We ran rVV10 on C₆H₈FNO₂ (space group P4₁) and found that its cell volume per atom is 8.1 Å³ per atom. Measurements on it find a volume of 8.45 Å³/atom (150 K, diffraction).

We ran GGA-PBEsol on TiWAl₆ (space group C2/m) and found that its cell volume per atom is 15.1 Å³ per atom.

When C₅H₃I₂N (space group Fmm2) (uniaxial ε_[100] = +1.5%, ε⊥ = 0) is calculated with DD-RSH-CAM, the calculated electronic band gap is 5.48 eV.

We ran HSE06+D3(BJ) on C₇H₁₁NO₄ (space group P2₁) (remark: doubtful) and found that its me* is 3.23 m_e.

We ran HSE06 hybrid DFT on Fr₂PdH₄ (space group I4/mmm) and found that its calculated Eg (direct) is 3.517 eV, its direction-averaged hole mass mh (harmonic mean) is 5.629 m_e, its Voigt–Reuss–Hill shear modulus is 4.65 GPa, its Young's modulus (Voigt–Reuss–Hill average) is 12.26 GPa, its elastic stiffness coefficient c11 is 15.40 GPa and its elastic stiffness coefficient c12 is 8.73 GPa.

We ran GGA-PBEsol on AgCo3CuAl3 (space group P4mm) and found that its calculated electronic band gap is 0.00 eV.

When Fe₃Co₃Pt₂ (space group Pmm2) is calculated with r2SCAN meta-GGA, the density of states within about 0.2 eV of the Fermi energy is 0.600 states/eV per atom, the spin polarization P close to the Fermi level is -60.86 % and the largest atomic spin magnetic moment is 3.178 Bohr magnetons.

We ran r2SCAN meta-GGA on Ag₅Ge (space group R32) and found that its E_form is 0.09 eV per atom.